ε-InSe, +1% strain applied along the [11-20] axis by HSE06+D3 => volume 30.2 Å³ per atom
BaMgAl3 in F222 by r2SCAN => volume 25.2 Å³ per atom
Sc<sub>3</sub>CoIn<sub>2</sub> in P4/mmm by PBEsol => volume 19.3 Å³ per atom
PtSn<sub>2</sub> in Pnnm by LDA => volume 22.3 Å³ per atom; vs observed: PtSn2 (Fm-3m): volume 22.25 Å³/atom (diffraction)
TiN, (111) plane strained biaxially by +2% by LAK => volume 10.0 Å³ per atom; vs observed: unstrained TiN (Fm-3m): volume 9.51 Å³/atom (diffraction)
HgGa<sub>4</sub>P<sub>4</sub>Te in R3m by PET-OMat-S (machine-learned potential) => volume 23.3 Å³ per atom
Mn<sub>2</sub>CoAl in F-43m, +1% strain applied along the [001] axis by PBEsol (remark: doubtful) => volume 11.3 Å³ per atom
BaAuMg2Si in I4mm by HSE06 => volume 24.6 Å³ per atom
SnSe in P3m1 by LDA (remark: doubtful: it relaxed to a cell whose proportions differ from the given one's by over 8%) => volume 27.2 Å³ per atom; vs observed: SnSe (Fm-3m): volume 27.27 Å³/atom (diffraction)
β-Sn in I4<sub>1</sub>/amd, +0.5% strain applied along the [100] axis by SevenNet-l3i5 (machine-learned potential) => volume 28.4 Å³ per atom; vs observed: unstrained Sn (I41/amd): volume 27.06 Å³/atom (298 K, diffraction)
two-layer pseudowollastonite (CaSiO<sub>3</sub>), +2.4% strain applied along the [001] axis by PBEsol => volume 13.2 Å³ per atom; vs observed: unstrained CaSiO3 (C2/c): volume 13.27 Å³/atom (diffraction)
RuTaO<sub>4</sub> in I4<sub>1</sub>md by SevenNet-l3i5 (machine-learned potential) => volume 11.6 Å³ per atom